PBEsol gives the V-Mo compound V7Mo2 (space group #12) a cell volume per atom of 13.5 Å3/atom.
PBEsol gives BaSnZr2O6 (space group Amm2) a cell volume per atom of 14.5 Å3/atom.
r2SCAN+rVV10 predicts that magnesium zinc chloride (MgZn2Cl6) (space group #12) has an electron effective mass of 0.45 m_0.
HSE06+D3(BJ) gives hafnium zirconium vanadium selenide (HfZrV2Se8) (space group #10) (under 1 GPa pressure) a net magnetic moment μ of 0.17 μ_B/atom.
rSCAN gives hafnium nitride (Hf2N) (space group #141) (remark: doubtful: it includes the strain energy of another functional's geometry) a formation enthalpy of -1.41 eV/atom.
PBEsol gives Nb5Si3 (space group I4/mcm) (+3% uniaxial strain along [100]) a cell volume per atom of 16.1 Å3/atom. Experimentally, unstrained Nb5Si3 (I4/mcm) has a volume of 15.91 Å³/atom (diffraction).
HISS gives S3SeVW (space group #156) (under 4 GPa pressure) a net magnetic moment μ of 0.17 μ_B/atom.
WC predicts that vanadium molybdenum oxide (V2MoO6) (space group #162) has a density of states N(E) averaged over approximately E_F ± 0.2 eV of 0.413 states/eV per atom, a DOS spin polarization near E_F of 51.98 % and a maximum local spin moment of 1.298 μB.
AM05 predicts that Pt3Ni (space group P4/mmm) (remark: doubtful: it includes the strain energy of another functional's geometry) has a formation enthalpy of -0.05 eV/atom.
PBEsol gives Ag8Pb (space group I4/mmm) an arithmetic mean of the Voigt and Reuss shear moduli of 26.36 GPa, a Young's modulus (Voigt–Reuss–Hill average) of 72.86 GPa, a stiffness matrix element C11 of 143.3 GPa, a stiffness matrix element C12 of 71.27 GPa, a stiffness matrix element C13 of 92.93 GPa and a stiffness matrix element C33 of 125.1 GPa.
r2SCAN gives the Cr-Ag compound CrAg3 (space group #221) a bulk modulus B of 98 GPa.
TM predicts that ZnSiSb2 (space group Pna21) has an electron effective mass of 0.31 m_0.